Q: What does r²SCAN give for BaSrGdBiO6 (space group P-1, #2)?
A: The incompressibility is 125 GPa.

Q: What does HSE06 give for lanthanum rhodium selenide (LaRhSe3) (space group Pnma, #62)?
A: The phonon thermal conductivity in the direction of highest conductivity at 300 K from HSE06 Boltzmann transport calculations is 7.60 W/m·K.

Q: What does r2SCAN, quasi-harmonic to first order give for thorium rhodium arsenide (ThRh5As2) (space group Immm, #71)?
A: The mean linear thermal expansion coefficient at 300 K from r2SCAN is 10.2 10⁻⁶/K, the mean α_L (r²SCAN, 300–1000 K) is 10.7 10⁻⁶/K, the thermodynamic Gruneisen parameter γ_th at T = 300 K from the r2SCAN meta-GGA is 2.45 and the constant-volume thermal pressure coefficient at 300 K from the r2SCAN functional is 5.84 MPa/K.

Q: What does HSE06+D3 give for Cu2ZnGeSe2S2 (space group C2, #5)?
A: The calculated minimum vertical gap between the valence and conduction bands is 1.73 eV, the density ρ is 5.17 g/cm3 and the decomposition energy ΔE_d (compound minus competing phases) is 4 meV atom⁻¹.
Experiment gives Cu2ZnGeSe2S2 (alloy, I-4) a band gap of 1.69 eV (film, external quantum efficiency edge).

Q: What does HSE06 give for MgAl10GeN12 (space group P-42m, #111)?
A: The heat of formation is -1.3 eV per atom.

Q: What does TASK give for potassium copper niobium selenide (K2CuNbSe4) (space group Fddd, #70)?
A: The calculated direct–fundamental bandgap difference (TASK) is 0.21 eV.

Q: What does HSE06 give for CuZn2AlS4 (space group I-4)?
A: The calculated band gap is 3.0 eV.

Task: estimate the DD-RSH-CAM with spin-orbit coupling result for Ag2ZnSiO4 (space group Pc, #7).
Answer: calculated difference between the lowest direct and fundamental band gaps (E_dir − E_g) in DD-RSH-CAM 0.10 eV

Q: What does HSE06 give for Ba5OS4 (space group R-3m)?
A: The cell volume per atom is 30 Å^3/atom.

Task: estimate the HSE06 result for magnesium platinum oxide (MgPt3O6) (space group Cmmm, #65).
Answer: static dielectric constant 12

Task: estimate the perturbation theory (r2SCAN) result for SrZnOSe (space group P63mc, #186) (temperature: 600, bands: hse06, carriers: holes, doping: 19).
Answer: ε_∞ (AMSET input) 4.8

Q: What does Meep, on r2SCAN give for CoNiPt2 (space group P4/mmm)?
A: The WGP ER (λ = 365 nm) is 26.7 dB and the transmittance of the wire-grid polariser at a wavelength of 365 nm is 69 %.

Q: What does Boltzmann equation in r2SCAN+rVV10 give for CaLa2Se4 (space group I-42d)?
A: The off-diagonal share of the lattice thermal conductivity at 300 K from r2SCAN Boltzmann transport is 14.50 %, the κ_L anisotropy (max/min) at 300 K from the r²SCAN phonon BTE is 1.03, the lowest principal lattice thermal conductivity at 300 K from the phonon Boltzmann equation with r2SCAN force constants is 1.49 W/m·K, the r2SCAN BTE mode-averaged phonon linewidth normalized by frequency at 300 K is 1.73 %, the orientation-averaged phonon thermal conductivity at 300 K from r²SCAN Boltzmann transport calculations is 1.51 W/m·K and the mean phonon thermal conductivity κ_ph at 300 K and 50 nm grain size calculated using r2SCAN with van der Waals corrections is 1.1 W/m·K.

Task: estimate the r2SCAN0 result for 2H-AgAlO2.
Answer: magnetization M 0.0 μ_B/atom

Task: estimate the Boltzmann equation in the hybrid HSE06 result for lithium lead manganese oxide (Li4PbMnO6) (space group C2, #5).
Answer: HSE06 average phonon linewidth-to-frequency ratio at 300 K 8.0 %

Task: estimate the r2SCAN+U result for barium copper oxide (Ba4Cu2O7) (space group P21/c, #14).
Answer: density ρ 6.26 g/cm3 and decomposition energy ΔE_d (compound minus competing phases) -11 meV atom⁻¹

Q: What does r²SCAN give for lithium palladium antimonide (LiPd8Sb2) (space group Immm, #71)?
A: The cell volume per atom is 16 Å^3/atom.

Q: What does r2SCAN+DMFT at 600 K with no U on the anions, paramagnetic, from the conductivity under 0.5 eV give for titanium nitride (Ti4N5) (space group I4/m, #87)?
A: The plasma energy from the DMFT conductivity integrated up to 0.5 eV is 3.56 eV.

Task: estimate the HSE06 result for In3GaN4 (space group Cm).
Answer: magnetization M 0.0 μ_B/atom

Q: What does r2SCAN+rVV10 give for the (120) face of yttrium gold oxide (Y3AuO) (space group Pnma, #62)?
A: The E_vac − E_F is 3.1 eV.

Q: What does r²SCAN give for ScAlCO (space group P63mc, #186)?
A: The maximum directional lattice thermal conductivity at 300 K from the Boltzmann transport equation with r2SCAN is 27.71 W/m·K and the r2SCAN gain in phonon thermal conductivity at 300 K with all elements monoisotopic is 0.1 %.

Q: What does r²SCAN give for the (11-20) surface of ZrNbGa (space group P63/mmc)?
A: The E_vac − E_F is 4.3 eV.

Q: What does r²SCAN give for Th3PN3 (space group R3m, #160)?
A: The magnetization M is 0.0 μ_B/atom.

Q: What does HSE06 give for silver beryllium tin telluride (Ag2BeSnTe4) (space group I-4, #82)?
A: The calculated minimum vertical gap between the valence and conduction bands is 1.19 eV and the calculated fundamental gap including spin–orbit effects is 0.88 eV.